Crystal & Symmetry & System & observed & Functional & Remark & Result \\
\hline
MgCd3S3Se & P3m1, #156 & (0001) in-plane biaxial strain of +2.4%, no out-of-plane cell relaxation & - & AM05 & - & energy relative to the unstrained cell 10.59 meV/atom; mean in-plane stress, positive in tension 2.734 GPa \\
ZrMn2O6 & P-31m, #162 & at a pressure of 10 GPa & - & SCAN+rVV10 & not the ground state & magnetic moment 0.67 μB per atom \\
La4O & Pm-3m, #221 & - & - & r2SCAN & - & density of states within about 0.2 eV of the Fermi level 1.151 states/eV per atom \\
Au2AgCoIn2 & P-4m2 & - & - & r2SCAN & not the ground state & volume 21.0 Å³ per atom \\
W2SnS3Se3 & Cm, #8 & - & - & r2SCAN+D3(BJ) & - & formation energy -0.47 eV per atom \\
Mg3ZnO4 & P-6m2, #187 & +0.75% equibiaxial strain in (0001) & - & r2SCAN & - & strain normal to the (0001) plane -0.543 % \\
SrSnP & P21/m & - & - & MACE-MPA-0 (machine-learned potential) & - & volume 28.5 Å³ per atom \\
Pd7Ga & Fm-3m, #225 & - & - & MACE-MPA-0 (machine-learned potential) & - & volume 15.4 Å³ per atom \\
vacancy-ordered double perovskite cesium hexachlorostannate & - & - & - & mBEEF & - & formation energy -1.78 eV per atom \\
AgIn5S8 & P-42m, #111 & - & AgIn5S8 (alloy, Fd-3m): band gap 1.84 eV (ellipsometry) & M05-2X & - & calculated band gap 4.02 eV \\
BeHg4Se5 & I-4, #82 & +2% equibiaxial strain in (001) & - & r2SCAN & - & energy relative to the unstrained cell 3.222 meV/atom; mean in-plane stress, positive in tension 0.963 GPa \\
Cd2ScBiO6 & R3, #146 & - & - & MS1 & doubtful: it includes the strain energy of another functional's geometry & formation energy -1.66 eV per atom \\
TiCoAl2 & P4/mmm, #123 & - & - & LDA & - & formation energy -0.43 eV per atom \\
In3Ga2AsBi4 & R3m, #160 & - & - & r2SCAN+rVV10 & - & formation energy -0.05 eV per atom \\
Pd9Al2Sn & P-3m1 & - & - & HSE06 & - & volume 15.0 Å³ per atom \\
white tin (tin) & - & +1% equibiaxial strain in (110) & Sn (β-Sn, I41/amd): highest zone-centre phonon 126.6 cm⁻¹ (Γ5 mode, zero-pressure value of fit to pressure data, Raman spectroscopy) & HSE06 & without LO-TO splitting & highest zone-center phonon 125 cm⁻¹ \\